formula; space group; theory; result; lab value
Cs2PmTbO4; P2/m; DFT-r2SCAN; formation energy -2.83 eV/atom; -
Ca₄Zn₃Sn; R3̄m; DFT-r2SCAN; states at the Fermi level 0.61 per eV per atom; -
Cu2MnO5; C2/m; r²SCAN+U; "mean Bader basin volume (Cu) 10.0 Å³; mean Bader basin volume (Mn) 7.5 Å³; mean Bader basin volume (O) 14.5 Å³"; -
MgCr2O2(PO4)2; Fddd; r²SCAN+U; formation energy -2.37 eV/atom; -
Fe4Rh15Cu; P4/mmm; DFT-r2SCAN; "nearest neighbours (Fe–Rh) 2.65 Å; nearest neighbours (Rh–Rh) 2.66 Å; nearest neighbours (Rh–Cu) 2.67 Å"; -
V₁₂MnGa₃; Pmmm; DFT-r2SCAN; "field gradient Vzz (Mn) 0.55 ×10²¹ V/m²; field gradient's asymmetry (Mn) 0.64; quadrupole coupling size (Mn) 4.36 MHz; highest NQR line (Mn) 1.22 MHz"; -
SrLaAgSeS2; Cmcm; r²SCAN+rVV10; "field gradient Vzz (S) 5.80 ×10²¹ V/m²; field gradient's asymmetry (S) 0.06; quadrupole coupling size (S) 9.73 MHz; highest NQR line (S) 4.87 MHz"; -
NaMo₃S₃; P6₃/m; DFT-r2SCAN; volume 19.5 Å³/atom; -
C22H20CuN4O6; P-1; r²SCAN+rVV10; formation energy -0.19 eV/atom; -
Mn₆RuPt; P4/mmm; DFT-r2SCAN; "absorption of a small sphere in water (400 to 700 nm) 12 μm²/μm³; absorption of a small sphere in water (700 to 1350 nm) 3.4 μm²/μm³"; -
NbSeI; R3m; DFT-HSE06; sizes of the largest moments within atomic spheres (Nb) 0.47 μB; -
K₃AgMn₂Br₈; P3̄m1; r²SCAN+U+rVV10; distance to the next valence band of its spin 0.19 eV; -
Na2Ni(CO3)(SO4); P21/m; r²SCAN+U; formation energy -1.77 eV/atom; -
Na2Ca2NpO6; C2/m; r²SCAN shifted to the HSE06 gap; "refractive index at 589 nm (perpendicular to the ab plane) 1.76; refractive index at 589 nm (along a) 1.85; refractive index at 589 nm (along b) 1.89"; -
Y6RuCu5; Cmmm; DFT-r2SCAN; "interband ε2 (0.5 eV) 73; interband ε2 (0.75 eV) 32; interband ε2 (1 eV) 22; interband ε2 (1.25 eV) 13; interband ε2 (1.5 eV) 9.2; interband ε2 (2 eV) 10"; -
K₂ZnBr₄; P2₁/m; r²SCAN+rVV10 shifted to the HSE06 gap; "refractive index at 589 nm (along b) 1.75; refractive index at 589 nm (perpendicular to the bc plane) 1.75; refractive index at 589 nm (along c) 1.76"; -
Tb₃Ga₅O₁₂ garnet; -; DFT-r2SCAN; "electrons per atom (filled shells, O 2p) 4.9; band centre from the valence band top (filled shells, O 2p) -1.75 eV"; -
Pa₂PI₂; P3̄m1; DFT-HSE06; sizes of the largest moments within atomic spheres (Pa) 0.89 μB; -
Cs3NbSe4; Pnma; r²SCAN+rVV10; volume 38.8 Å³/atom; volume 39.27 Å³/atom (293 K, diffraction)
TaCr₂; P6₃/mmc; DFT-r2SCAN; calculated band gap with spin-orbit coupling 0.00 eV; -
Ca₅MgGa₆; Immm; DFT-r2SCAN; "shear modulus 27.2 GPa; Young's modulus 67.6 GPa; Poisson ratio 0.24; density 3.84 g/cm³; hydrostatic bulk modulus 43.6 GPa; universal anisotropy index 1.4"; -
MgAg₂Zn₄; Cm; DFT-r2SCAN; "electrons per atom (filled shells, Ag 4d) 9.9; band centre from the Fermi level (filled shells, Ag 4d) -5.55 eV; electrons per atom (filled shells, Zn 3d) 10; band centre from the Fermi level (filled shells, Zn 3d) -7.80 eV"; -
Ba3Sb2O6; P-1; DFT-r2SCAN; bulk modulus 45 GPa; -
RbTlSnTe₂; C2/m; r²SCAN+rVV10; formation energy -0.55 eV/atom; -